Simulation summary

With PBEsol, we obtain for beta-LiPb (Pm-3m) an average volume per atom of 22 Å^3/atom. When it is measured, the volume is 21.84 Å³/atom (diffraction).